Computed values

According to PBEsol, a neutral vacant O site (Va_O) (next to 3 Al) in MgInAlO4 in R3m (28-atom host supercell, chemical potentials taken from the elemental phases) has a defect formation energy of 6.3 eV. According to LDA, CsKCd2Cl6 in Fm-3m has a m_e* of 0.23 m₀. According to LDA (VWN), the (110) face of galena (lead sulphide) in Fm-3m (6.4 Å slab) (remark: doubtful: it includes the strain energy of another functional's geometry) has a γ_surf of 0.8 J/m2. According to r²SCAN, the (11-20) face of RbSrCO3F in P-6m2 (10.5 Å slab) has a mean distance to the closest neighbouring atom of 1.844 Å, a distance between the top and bottom atomic planes of the slab of 9.998 Å and a minimum atomic pair distance r_min of 1.263 Å. At the r²SCAN level, an atomically thin sheet of 1T-Sc2CCl2 in P-3m1 (3 ML) shows an electron affinity χ of 5.0 eV. According to r²SCAN, PbSnO2 in P4mm has a theoretical E_g of 0.9 eV. According to HSE06@PBE, the (10-10) face of Mg3SSe2 in P-3m1 (9.8 Å slab) has a theoretical E_g of 1.6 eV. At the PBE level, the (010) surface of IrPtGeSi in P21/m (5.5 Å film) shows an average DOS within approximately ±0.2 eV of the Fermi level of 0.498 states/eV per atom. At the PBE level, an atomically thin sheet of HfZrS4 in P2/m (1-layer) shows a theoretical E_g of 1.1 eV. At the PBEsol0 level, spinel CdCr2S4 in Fd-3m shows a theoretical maximum gap around the Fermi energy of 2.555 eV, a theoretical E_gap (HOMO-LUMO) of 2.555 eV and a maximum local spin moment of 2.876 μB. Experimentally, CdCr2S4 (Fd-3m) has an optical gap of 1.6 eV (spinel, 300 K, approximate) and an ordered moment of 3 μB (normal cubic spinel, single crystal, for Cr, 2 K, SQUID magnetometry). According to PBEsol, ZnTlGaO4 in R3m has a lattice parameter along the a axis of 3.385 Å and a lattice constant c of 25.98 Å. At the HSE06@PBE level, an atomically thin sheet of W2SSe3 in P2/m (1-layer) shows a theoretical E_g^dir of 2.186 eV.